V$_2$Mo$_2$Ge$_3$Si$_5$ in Amm2; DFT (PBEsol); atomic volume 13.5 Å³ per atom
molybdenum tungsten oxide (MoWO$_5$) in Amm2; CHGNet 0.3.0 (machine-learned potential); atomic volume 14.2 Å³ per atom
Zn4SeTe3 in P-4m2; PET-OMAD-S (machine-learned potential); atomic volume 26.5 Å³ per atom
Ni2CoAl in P3m1, at 2.5 GPa; DFT (PBEsol); atomic volume 11.0 Å³ per atom
Ba3ZrTi2O9 in P4/mmm, +3% biaxial strain in the (100) plane; DFT (PBEsol); atomic volume 13.8 Å³ per atom
ordered Si$_{0.5}$Sn$_{0.5}$ in P6$_3$mc, +2% axial strain in the [1$\bar{1}$00] direction; PET-MAD-S 1.6 (machine-learned potential); atomic volume 27.7 Å³ per atom
TaNbN2 in P3m1, -1% uniaxial strain along [11-20]; rSCAN; atomic volume 10.6 Å³ per atom
L12 Fe$_3$Ni, +0.5% axial strain in the [001] direction; EAM (force field); atomic volume 10.6 Å³ per atom
Ti4AgCu3 in Amm2, +1% biaxial strain in the (001) plane; EAM (force field) (remark: doubtful: it relaxed to a cell whose proportions differ from the given one's by over 8%); atomic volume 15.7 Å³ per atom
Pt$_3$SSe$_3$Te$_2$ in P3m1, (0001) plane strained biaxially by +1%; PBE+D3(BJ); atomic volume 20.9 Å³ per atom
PF5 in P63/mmc; rev-vdW-DF2; atomic volume 13.7 Å³ per atom
LaNbO4 in P-4m2; DFT (PBEsol); atomic volume 12.3 Å³ per atom [experiment: LaNbO4 (C2/c): volume 13.95 Å³/atom (diffraction)]
hafnium titanium niobium nitride (HfTiNb$_2$N$_4$) in P2/m, (001) plane strained biaxially by +1.5%; DFT (PBE); atomic volume 10.9 Å³ per atom
Ni$_3$Au$_3$Sn$_2$ intermetallic in R$\bar{3}$m, (11$\bar{2}$0) plane strained biaxially by -1.5%; DFT (r2SCAN); atomic volume 16.1 Å³ per atom
rutile stannic oxide in P4$_2$/mnm, +0.8% axial strain in the [001] direction; rigid-ion Morse (force field); atomic volume 12.0 Å³ per atom [experiment: unstrained SnO2 (P42/mnm): volume 11.92 Å³/atom (diffraction)]
silver bismuth niobium oxide (AgBiNb$_2$O$_7$) in I$\bar{4}$m2, under 2.5 GPa pressure; DFT (LDA); atomic volume 13.6 Å³ per atom
BTaSi$_2$ in R3m, under 8 GPa pressure; MACE-MPA-0 (machine-learned potential) (remark: doubtful: it relaxed to a cell whose proportions differ from the given one's by over 8%); atomic volume 12.5 Å³ per atom
NaLiMn2S4 in Pmm2; SevenNet-l3i5 (machine-learned potential) (remark: not the ground state); atomic volume 17.8 Å³ per atom
tetragonal strontium dicarbide in I4/mmm, -1.5% axial strain in the [110] direction; PBEsol+D4; atomic volume 18.0 Å³ per atom [experiment: unstrained SrC2 (I4/mmm): volume 19.09 Å³/atom (diffraction)]
spinel zirconium(IV) nitride; SevenNet-l3i5+D3(BJ) (machine-learned potential); atomic volume 13.7 Å³ per atom [experiment: Zr3N4 (I-43d): volume 10.94 Å³/atom (diffraction)]
rutile TaO2 in P42/mnm, at 3 GPa; MACE-MPA-0 (machine-learned potential); atomic volume 11.8 Å³ per atom [experiment: TaO2 (I41/a) at ambient pressure: volume 11.31 Å³/atom (diffraction)]
C15 CaPt2 in Fd-3m; CHGNet 0.3.0 (machine-learned potential); atomic volume 19.2 Å³ per atom
potassium tantalum oxide (K$_3$TaO$_8$) in I$\bar{4}$2m, (001) plane strained biaxially by +1.6%; DFT (PBEsol); atomic volume 15.3 Å³ per atom
GeSSe in Cc; DFT (PBEsol); atomic volume 25.2 Å³ per atom
lithium tantalum niobium oxide (Li$_2$TaNbO$_6$) in I4mm, (001) plane strained biaxially by +0.75%; MS2; atomic volume 12.7 Å³ per atom
Ge5SiN8 in F-43m, -1% biaxial strain in the (001) plane; PET-OMat-S (machine-learned potential); atomic volume 9.8 Å³ per atom
In$_4$GaBAs$_6$ in Cm; PET-OMAD-S (machine-learned potential); atomic volume 24.5 Å³ per atom
HfSnGe$_4$Si$_2$O$_{16}$ in Cm; DFT (PBEsol); atomic volume 9.7 Å³ per atom
SnHfO3 in R-3, -1.5% biaxial strain in the (0001) plane; DFT (LDA); atomic volume 15.7 Å³ per atom
mercury magnesium telluride (HgMg$_2$Te$_3$) in P3m1; DFT (PBEsol); atomic volume 33.8 Å³ per atom
β-tin silicon in I4$_1$/amd, -2.4% axial strain in the [110] direction; DFT (PBE); atomic volume 15.0 Å³ per atom [experiment: unstrained Si (Fd-3m): volume 20.02 Å³/atom (diffraction)]
Ga3N2As in P3m1; DFT (PBEsol); atomic volume 14.9 Å³ per atom